Computed values

Crystal, Space group, System, Method, Remark, Volume per atom [Å³/atom], observed
AlAgBa2, "R3m, rhombohedral", -, DFT-r2SCAN, -, 43, -
LaSb, P4/mmm, -, PET-OMat-S (machine-learned potential), -, 31, LaSb (Fm-3m): volume 33.93 Å³/atom (diffraction)
MnFe3Se4, P-42m, -, DFT-r2SCAN, doubtful, 22, -
CdFe8, "I4/mmm, tetragonal", -, DFT-r2SCAN, -, 13, -
LiHfRh4Zn2, P4/mmm, -, DFT-PBEsol, -, 14, -
SnNi2Sr2Si3, "Cm, monoclinic", -1.5% uniaxial deformation along [100], HISS, -, 19, -
IrAl2, Fm-3m, -1% uniaxial strain along [111], CHGNet 0.3.0 (machine-learned potential), -, 17, -
GaCo2Ir2Mn2Si, "P-4m2, tetragonal", -, DFT-PBEsol, -, 12, -